DFT results

| compound | space group | system | functional | remark | result | observed |
|---|---|---|---|---|---|---|
| X2 phase Y2SiO5 | - | - | r2SCAN0 | of the electrons alone, at long wavelengths | refractive index 1.75; birefringence 0.0218 | refractive index = 1.8 (monoclinic C, single crystal) |
| gaspéite (NiCO3) | - | - | r2SCANh | - | energy of formation -1.55 eV/atom | formation enthalpy = -689 kJ/mol (rhomb, 298 K) |
| zinc-blende CuCl | F-43m | - | DFT (PBE) | - | highest phonon at Γ with LO-TO splitting 175 cm⁻¹; LO phonon at Γ 175 cm⁻¹ | zone-centre LO phonon = 219 cm⁻¹ |
| Sn4Ni3 | C2/m | - | BLYP | - | volume 19.7 Å³/atom | volume = 17.86 Å³/atom (diffraction) |
| Ag3VO4 | C2/c | - | r2SCAN+rVV10 | - | calculated band gap 1.08 eV | - |
| γ'-MoC | - | - | DFT (PBEsol) | - | volume 10.2 Å³/atom | - |
| spinel Cr2CdO4 | Fd-3m | - | hybrid DFT (HSE06) | - | calculated band gap 3.95 eV | - |
| orthorhombic GaLaO3 | Pnma | - | DFT (LDA) | - | static permittivity 26.0 | static permittivity = 25 (distorted perovskite) |
| zabuyelite (Li2CO3) | - | - | HSE06+D3 | - | static permittivity 5.2 | static permittivity = 4.9 (monoclinic, at 166 kHz) |
| Hg3AsS4Br | P63mc | r2SCAN-optimized structure | LC-ωPBE | - | calculated band gap 7.20 eV | band gap = 2.43 eV (optical absorption) |
| AlB2-type TiB2 | P6/mmm | - | B3LYP | - | bulk modulus 258 GPa | bulk modulus = 260 GPa (powder, high-pressure X-ray diffraction) |
| YBCO-124 (Ba2YCu4O8) | - | - | hybrid DFT (HSE06) | - | elastic constant C33 204 GPa; elastic constant C44 2.7 GPa; elastic constant C66 56.7 GPa | - |
| beta-FeSe | P4/nmm | - | revTPSS | - | energy of formation -0.24 eV/atom | formation enthalpy = -75.3 kJ/mol (298 K) |
| theta-Al2Cu | I4/mcm | - | PBE0 | - | lattice constant a 6.083 Å; lattice constant c 4.763 Å | a = 6.067, c = 4.877 Å (theta, tetragonal, diffraction) |
| Be3Mn4Si3O12S | P-43n | - | revPBE | - | bulk modulus 105 GPa | bulk modulus = 111 GPa (helvite, single crystal, single-crystal compression) |
| Al2Co3Si3O12 garnet | - | - | r2SCAN+U | - | volume 9.4 Å³/atom | volume = 9.40 Å³/atom (diffraction) |
| MgCu2-type V2Zr | - | - | PBE0 | in its own antiferromagnetic order | net moment 0.00 μB/atom | - |
| PdZr | Cmcm | - | MS2 | - | volume 18.8 Å³/atom | - |
| lawsonite (CaAl2Si2O7(OH)2·H2O) | Cmcm | - | DFT (LDA) | - | calculated least direct gap 5.38 eV | - |
| NaLiHSiB3O8 | P21/c | - | revPBE | - | isotropic shear modulus 33.3 GPa; isotropic Young's modulus 80.9 GPa; isotropic Poisson's ratio 0.214; elastic constant C11 113 GPa; elastic constant C12 20.1 GPa; elastic constant C13 8.1 GPa | - |
| LiGaSe2 | Pna21 | - | DFT (PBEsol) | - | energy of formation -0.88 eV/atom | - |
| V2ZnBa2O8 | P21/c | - | DFT (LDA) | - | calculated least direct gap 3.57 eV | - |
| CsCl-type CdTm | - | - | revTPSS | - | longitudinal speed of sound 3.40 km/s; transverse speed of sound 1.83 km/s; Debye temperature 204 K | - |
| wulfenite (MoPbO4) | - | - | optB88-vdW | - | calculated band gap 2.69 eV | - |